Task: estimate the BLYP result for TaNb4As5 [C2/m].
Answer: density of states within about 0.2 eV of the Fermi energy 0.619 states/eV per atom

Q: What does DFT (PBE) give for a 2D sheet of GaSe (gallium(II) selenide)?
A: The conduction band minimum below the vacuum level is 4.00 eV.

Q: What does MACE-MPA-0 (machine-learned potential) give for Al3In2BN6 [P3m1]?
A: The volume per atom is 11.6 A^3/atom.

Q: What does SevenNet-l3i5 (machine-learned potential) give for AlSn3 [P-6m2] (remark: doubtful: it relaxed to a cell whose proportions differ from the given one's by over 8%; without LO-TO splitting)?
A: The top zone-centre optical mode is 154 cm^-1.

Q: What does DFT (PBE) give for SnSi5Ge6 [P3m1] (remark: doubtful: it includes the strain energy of another functional's geometry)?
A: The formation enthalpy is 0.10 eV per atom.

Q: What does DFT (r2SCAN) give for Al2ScInN4 [P3m1] (at the lattice parameters of InGaAl2N4)?
A: The conduction-band effective mass is 0.34 m0.

Task: estimate the r2SCAN+rVV10 result for CdZnO2 [P4/mmm].
Answer: density of states within about 0.2 eV of the Fermi energy 0.069 states/eV per atom

Task: estimate the DFT (PBEsol) result for a 2D sheet of MoS2 (molybdenum disulphide) (biaxially strained in plane by -1.6%).
Answer: conduction band minimum below the vacuum level 4.00 eV

Task: estimate the AM05 result for VW2ZrSi4 [Pm].
Answer: net magnetization 0.05 μB/atom

Task: estimate the HSE06@PBE result for Al2GaN3 [Pm] (+1% uniaxial deformation along [010]).
Answer: computed bandgap 4.29 eV
As measured, Al2GaN3 (alloy, P63mc) has a band gap of 4.87 eV (film, optical transmittance and reflectance).

Task: estimate the DFT (PBE) result for cubic SrF2 [Fm-3m] (remark: without LO-TO splitting).
Answer: top zone-centre optical mode 271 cm^-1
Measurements on it find a highest zone-centre phonon of 383 cm⁻¹ (fluorite, 300 K).

Task: estimate the DFT (PBEsol) result for Zn2MgTe3 [P3m1].
Answer: volume per atom 29.7 A^3/atom

Task: estimate the MACE-MPA-0+D3(BJ) (machine-learned potential) result for CaZnO2 [P-4m2] (+1.5% biaxial strain in the (001) plane) (remark: without LO-TO splitting).
Answer: top zone-centre optical mode 467 cm^-1

Task: estimate the SevenNet-0 (machine-learned potential) result for Pd2ThGe2 [I4/mmm].
Answer: bulk modulus 124 GPa

Task: estimate the PBE+rVV10L result for a 2D sheet of MoW2S6 (+2.4% uniaxial strain along the shortest lattice vector).
Answer: conduction band minimum below the vacuum level 4.07 eV

Q: What does DFT (PBEsol) give for NbTaLi2O6 [R-3] ((0001) in-plane biaxial strain of -4.5%, no out-of-plane cell relaxation)?
A: The computed smallest direct gap is 3.210 eV.

Q: What does AM05 give for CsLuTi2O6 [Amm2] (at 3 GPa)?
A: The harmonic average of the effective mass of holes over crystal directions is 1.443 m0.

Task: estimate the SevenNet-l3i5 (machine-learned potential) result for a sheet of ZrS2 (+1.5% biaxial strain in its plane).
Answer: lowest zone-center optical phonon frequency (negative if imaginary) 142.1 cm^-1

Task: estimate the DFT (PBEsol) result for SnMn3 [I4/mmm] ((001) biaxial strain, ε = +1.2%).
Answer: volume per atom 13.8 A^3/atom
In experiments on unstrained SnMn3 (P63/mmc), the volume is 15.77 Å³/atom (diffraction).

Task: estimate the DFT (PBEsol) result for L12 ZnPt3 [Pm-3m].
Answer: lattice parameter along the a axis 3.875 angstrom, mass density 18.56 g cm⁻³ and average nearest-neighbor distance ⟨dNN⟩ 2.740 angstrom
Experiment gives ZnPt3 (Pm-3m) a = 3.89 Å (L1_2, stable below about 800 C).

Task: estimate the CHGNet 0.3.0+D3(BJ) (machine-learned potential) result for BeCl2 [P-3m1].
Answer: relative energy vs. the Ibam polymorph 168.8 meV atom⁻¹

Task: estimate the BLYP result for AgSrSCl [P4/nmm] (remark: doubtful: it includes the strain energy of another functional's geometry).
Answer: formation enthalpy -1.52 eV per atom

Task: estimate the DFT (r2SCAN) result for awaruite (FeNi3) ((001) in-plane biaxial strain of -4.5%, no out-of-plane cell relaxation).
Answer: net magnetization 1.28 μB/atom
Experimentally, unstrained FeNi3 (Pm-3m) has a saturation moment per atom of 1.183 μB (magnetic induction).

Task: estimate the BLYP result for PbBa2GeF12 [C2/m].
Answer: volume per atom 16.4 A^3/atom

Task: estimate the DFT (PBE) result for Co3Ag3Sn2 [Pmm2] (-1% biaxial strain in the (100) plane) (remark: doubtful: the k-mesh, or the interpolation on it, may be too coarse).
Answer: net magnetization 0.57 μB/atom

Task: estimate the WC result for RuCo [Pm-3m] (at the lattice parameters of CoFe).
Answer: density of states within about 0.2 eV of the Fermi energy 1.581 states/eV per atom, average band velocity magnitude at EF 3.314 10⁵ m/s, spin polarization around the Fermi energy -52.92 % and maximum site-projected spin moment 1.226 μB

Task: estimate the DFT (PBEsol) result for orthorhombic TiLa2O5 ((001) biaxial strain, ε = -1%).
Answer: lattice parameter along the a axis 10.85 angstrom, b-axis lattice constant 3.863 angstrom, lattice parameter c 11.51 angstrom, mass density 5.585 g cm⁻³, average nearest-neighbor distance ⟨dNN⟩ 2.065 angstrom and shortest La–neighbor distance in the first coordination shell 2.373 angstrom
Experiment gives TiLa2O5 (Pnma) a = 11.007, b = 3.944, c = 11.4 Å (293 K, diffraction, on the paper's own axes). Experiment gives unstrained TiLa2O5 (Pnma) a density of 5500 kg/m³.

Task: estimate the DFT (PBE) result for fcc elemental silver.
Answer: bulk modulus 92 GPa
When it is measured, the bulk modulus is 105 GPa (adiabatic).

Task: estimate the DFT (PBEsol) result for Ru6Ge2Si [P-6].
Answer: lattice parameter along the a axis 6.137 angstrom, lattice parameter c 3.818 angstrom, mass density 10.40 g cm⁻³, average nearest-neighbor distance ⟨dNN⟩ 2.404 angstrom, shortest Ru–neighbor distance in the first coordination shell 2.316 angstrom and longest Ru bond length in the first coordination shell 2.986 angstrom

Q: What does DFT (PBEsol) give for Ni3Al2 [P4/mmm] (+1.5% biaxial strain in the (001) plane) (remark: doubtful)?
A: The maximum site-projected spin moment is 0.132 μB.

Task: estimate the vdW-DF-C09 result for GaHgSeTe [P4/mmm] (remark: doubtful: it includes the strain energy of another functional's geometry).
Answer: formation enthalpy -0.25 eV per atom

Task: estimate the DFT (PBEsol) result for Föppl-structure lithium peroxide ([11-20] axis strained by +1%, remaining dimensions unchanged).
Answer: εs 9.2